Calculated properties

formula  symmetry  case  method  remark  result  observed
cristobalite-type germanium dioxide  #92  -  r2SCAN  -  volume 15 Å³/atom  GeO2 (P42/mnm): volume = 9.20 Å³/atom (diffraction)
Mg2Hf2Ti  I4/mmm  -  PBEsol  -  formation energy 0.0 eV/atom  -
ZrW2VC4  #12  -  PBEsol+DMFT  -  largest lasting moment of a d shell in the paramagnet 0.231 μB; largest instantaneous moment of a d shell 1.780 μB; mass enhancement of the quasiparticles 1.147  -
CdGa2SiO6  #187  -  PBEsol  -  density of states within about 0.2 eV of the Fermi level 0.065 states/eV per atom  -
Sr2NiO3F  #129  -  PET-OMat-S (machine-learned potential)  -  lowest optical phonon at the zone centre (negative if imaginary) 55.48 cm⁻¹  -
TaInF3  #221  -  TASK  doubtful: a missing or small moment may come from starting with too little spin, or none  density of states within about 0.4 eV of the Fermi level 1.078 states/eV per atom  -
WIrO4  #65  -1% equibiaxial strain in (100)  r2SCAN  -  calculated band gap 0.0 eV  -
Sr2Cr2O5  #47  magnetic ordering: ferromagnetic  r2SCAN  doubtful: the run may have ended in a false, metastable or unconverged electronic or spin state  volume 13 Å³/atom  -
La3Ta2N5O2  #139  -  PBEsol  -  calculated smallest direct gap 0.433 eV  -
Sc5Ag4Tl  #123  -  PET-OMat-S (machine-learned potential)  -  formation energy -0.3 eV/atom  -
TiAlO3  Pnma  +3% biaxial strain in the (001) plane  PBEsol+DMFT  -  largest lasting moment of a d shell in the paramagnet 0.970 μB; largest instantaneous moment of a d shell 1.313 μB  -
lithium ozonide  #44  +1.2% shear deformation between [010] and [100]  r2SCAN  -  calculated band gap 0.0 eV  -
HfAg4Zn  F-43m  on the lattice of HfLi4Zn  PBEsol  -  density of states within about 0.2 eV of the Fermi level 0.261 states/eV per atom  -
indium(I) selenide  #58  -  WC  -  density of states within about 0.4 eV of the Fermi level 0.300 states/eV per atom  -
HfTaW6S12Se4  #44  under an applied pressure of 1 GPa  GFN1-xTB (tight binding)  -  density of states within about 0.4 eV of the Fermi level 0.270 states/eV per atom  -
Ta2IrCo3Ni2  Cmmm  -  MACE-MPA-0 (machine-learned potential)  without LO-TO splitting  highest zone-center phonon frequency 263 cm-1  -
Ba2Pt6Si  #12  -  PET-OMat-S (machine-learned potential)  without LO-TO splitting  highest zone-center phonon frequency 313 cm-1  -
In2ZrCl6  #162  -  r²SCAN+rVV10  -  volume 32 Å³/atom  -
Ta7Co  #229  -  HISS  -  density of states within about 0.2 eV of the Fermi level 0.760 states/eV per atom  -
Ca2Ag7AuP4  #6  ε_biax = +2.4% in the (001) plane, all other strains zero  HSE06  -  density of states within about 0.4 eV of the Fermi level 0.100 states/eV per atom  -
In6AlP3As4  #160  -  SevenNet-l3i5 (machine-learned potential)  -  lowest optical phonon at the zone centre (negative if imaginary) -46.42 cm⁻¹  -
Pd7Ge  #225  -1.2% equibiaxial strain in (001)  GFN1-xTB (tight binding)  -  volume 15 Å³/atom  -
Mg2RuCu  #123  -  SCAN  -  calculated band gap 0.0 eV  -
Fe3Co2  #164  -1.5% equibiaxial strain in (0001)  PBEsol+DMFT  -  largest lasting moment of a d shell in the paramagnet 2.305 μB; largest instantaneous moment of a d shell 2.606 μB  -